Ni2NBr (space group P-6m2), at 10 GPa
functional: HSE06
largest spin moment on one atom: 1.556 μB

Co2BaB2O6 (space group I4/mcm)
functional: PBE+U
largest spin moment on one atom: 2.710 μB

NbCr3O7 (space group P-1)
functional: PBE+U
largest spin moment on one atom: 3.050 μB

Fe5La3SiO14 (space group P3)
functional: PBE+U
largest spin moment on one atom: 4.240 μB

K3MoCl6 (potassium hexachloromolybdate(III)) (space group Fm-3m)
functional: PBEsol
largest spin moment on one atom: 2.282 μB

Cr4OS3Cl4 (space group Pmm2)
functional: r²SCAN
largest spin moment on one atom: 3.087 μB

Sr2TiMnO6 (space group P4/mmm), at 12 GPa
functional: PBEsol
remark: not the ground state
largest spin moment on one atom: 2.535 μB

NaScCrO4 (space group P21)
functional: PBE+U
largest spin moment on one atom: 2.170 μB

Ir5Mn2TiB2 (space group P4/mbm)
functional: PBE
largest spin moment on one atom: 3.920 μB

NiCoMn2 (space group Pmmm), under biaxial strain of +2.4% in the (010) plane
functional: r²SCAN
largest spin moment on one atom: 3.440 μB

Ta2SnMnO8 (space group C2/m), opposite spins on successive (110) layers
functional: HSE06
largest spin moment on one atom: 4.560 μB

Mg3Eu3Sb4 (space group I-43d)
functional: PBE+U
largest spin moment on one atom: 6.760 μB

NiH2O2, isolated sheet
functional: HSE06
largest spin moment on one atom: 1.685 μB

CoFe2O4 (cobalt ferrite) (space group Fd-3m), under biaxial strain of -3% in the (001) plane
functional: r²SCAN
largest spin moment on one atom: 4.128 μB

CuF2 (cupric fluoride) (space group Pbca)
functional: HSEsol
remark: not the ground state
largest spin moment on one atom: 0.830 μB
lab value: CuF2 (monoclinic distorted rutile, P21/c): ordered moment = 0.75 μB (for Cu, neutron powder diffraction)

LiCoPO4 (space group I-4)
functional: MS2
largest spin moment on one atom: 2.677 μB
lab value: LiCoPO4 (olivine, Pnma): ordered moment = 3.35 μB (for Co)